According to r2SCAN+U, Cs3W2F9 (space group R3m) has a μ_0M_s of 0.00 T and an energy change from FM to the most stable non-FM ordering of -255 meV per magnetic atom.
At the HSEsol level, CuSrSeF (space group P4/nmm, No. 129) shows a volume per atom of 17.7 Å³/atom. Experimentally, it has a volume of 18.25 Å³/atom (diffraction).